[MACE-MPA-0+D3(BJ) (machine-learned potential)] Cd1 Hg1 Se1 Te1 [P3m1]: bulk modulus = 41 GPa
[MACE-MPA-0 (machine-learned potential)] Ba1 S1 Se1 [Cc]: bulk modulus = 31 GPa
[GGA-PBEsol] antiperovskite Ca3NSb, cell parameters taken from Ca3NBi: bulk modulus = 56 GPa
[PET-OMAD-S+D3(BJ) (machine-learned potential)] Mg2 Se1 Te4 Zn3 [R3m]: bulk modulus = 48 GPa
[DFT-LDA] Mg1 Na1 Sb1 [P4/nmm]: bulk modulus = 31 GPa
[MACE-MPA-0 (machine-learned potential)] Fe2 Mn1 Ni5 Pd4 [Pmm2]: bulk modulus = 173 GPa
[Stillinger-Weber (force field)] Cd2 S2 Se1 Zn1 [P3m1]: bulk modulus = 67 GPa
[EAM (force field)] Au1 Ni3 [Pmmm]: bulk modulus = 137 GPa
[PET-OMat-S (machine-learned potential)] Ni2CN [P4/mmm]: bulk modulus = 243 GPa
[GGA-PBE] cubic TiC: bulk modulus = 252 GPa; vs lab value: bulk modulus = 241 GPa (single crystal, 298 K)
[GGA-PBEsol] δ-TaN: bulk modulus = 360 GPa; vs lab value: TaN (P-6m2): bulk modulus = 351 GPa (powder, in situ high-pressure X-ray diffraction)
[MACE-MPA-0+D3(BJ) (machine-learned potential)] Ge1 Hf1 O4 [P-42_1m]: bulk modulus = 198 GPa; vs lab value: Ge1 Hf1 O4 (I41/a): bulk modulus = 242 GPa (high-pressure angle-dispersive powder X-ray diffraction)
[GGA-PBEsol] IrRh2Al [P4/mmm]: bulk modulus = 263 GPa
[MACE-MPA-0 (machine-learned potential)] Ga1 Mn2 Ni4 Pb1 [R-3m]: bulk modulus = 127 GPa
[PBE+D3(BJ)] Mo1 Te4 W1 [P-6m2]: bulk modulus = 48 GPa
[SevenNet-l3i5 (machine-learned potential)] Bi1 La4 Sb1 [Cmmm]: bulk modulus = 51 GPa
[MACE-MPA-0 (machine-learned potential)] B3 Ga2 P5 [Imm2]: bulk modulus = 102 GPa
[GGA-PBE] V2 W1 [Fd-3m]: bulk modulus = 233 GPa
[SevenNet-0 (machine-learned potential)] C3 Si2 Ta1 [P3m1]: bulk modulus = 207 GPa
[PET-OMat-S (machine-learned potential)] Co2 Ru1 Si6 [Immm]: bulk modulus = 170 GPa
[GGA-PBEsol] L10 FeNi [P4/mmm]: bulk modulus = 205 GPa
[GGA-PBEsol] Ge3 N4 [I-43d]: bulk modulus = 190 GPa; vs lab value: Ge3 N4 (γ, Fd-3m): bulk modulus = 296 GPa
[MACE-MPA-0 (machine-learned potential)] Al1 Cu1 Ti2 [P4/mmm]: bulk modulus = 117 GPa
[MACE-MPA-0 (machine-learned potential)] NbVC [P4/nmm]: bulk modulus = 276 GPa
[PET-OMat-S (machine-learned potential)] TiTaO4 [Pmn21]: bulk modulus = 183 GPa
[vdW-DF-cx] alpha-Sn [Fd-3m]: bulk modulus = 41 GPa; vs lab value: bulk modulus = 43 GPa (diamond cubic (alpha))
[PET-OMAD-S+D3(BJ) (machine-learned potential)] Al2 As1 P1 [P-4m2], cell parameters taken from Ga2PAs: bulk modulus = 85 GPa
[r²SCAN] Ga3 O6 Sc1 [R3]: bulk modulus = 216 GPa
[GGA-PBE] Ge1 O6 Zr2 [C2]: bulk modulus = 7 GPa
[SevenNet-l3i5 (machine-learned potential)] Pb2HfNbO6 [R3m]: bulk modulus = 131 GPa
[GGA-PBEsol] La3Pb [Pm-3m]: bulk modulus = 46 GPa
[SevenNet-l3i5 (machine-learned potential)] Co4 Mn3 Ni1 [Amm2]: bulk modulus = 195 GPa